[HSE06] monoclinic AlO4W (C2/m): computed width of the largest electronic gap close to EF = 2.363 eV, computed energy gap between occupied and unoccupied states = 2.363 eV
[HSE06] 8H-CSi: computed width of the largest electronic gap close to EF = 2.683 eV, computed energy gap between occupied and unoccupied states = 2.683 eV [measured: band gap = 2.8 eV (8-layer polytype, optical)]
[HSE06] rhombohedral ordered Mg0.5Cd0.5Se0.75Te0.25 (R3m), bismuth-for-tellurium substitution (BiTe), site fraction 1/4 (remark: doubtful: a missing or small moment may come from starting with too little spin, or none): computed width of the largest electronic gap close to EF = 0.441 eV, total spin moment ms of the cell = 0.000 μ_B, largest single-site spin moment (m_max) = 0.000 μ_B
[PBEsol] rhombohedral Mo3S4 (R-3): computed width of the largest electronic gap close to EF = 0.209 eV, computed energy gap between occupied and unoccupied states = 0.000 eV [measured: band gap = 0 eV (Mo6PbS8 type, a metal, no gap)]
[r2SCAN] petedunnite (CaO6Si2Zn), iron-for-silicon substitution (FeSi), site fraction 1/8: computed width of the largest electronic gap close to EF = 1.619 eV, computed energy gap between occupied and unoccupied states = 0.879 eV
[LDA] Sn3O4 (P21/c): computed width of the largest electronic gap close to EF = 1.799 eV, computed energy gap between occupied and unoccupied states = 1.799 eV [measured: Sn3O4 (P21/c): band gap = 2.61 eV (nanostructure, diffuse reflectance)]
[HSE06] orthorhombic Mg3NiO4 (Cmmm), neutral magnesium-site vacancy (VMg) (site 1 of 2), 32-atom simulation cell (remark: doubtful): computed width of the largest electronic gap close to EF = 1.747 eV
[HSE06] Fr2ZnSe2 (Ibam), neutral Fr interstitial, 30-atom cell: computed width of the largest electronic gap close to EF = 2.391 eV, computed energy gap between occupied and unoccupied states = 0.000 eV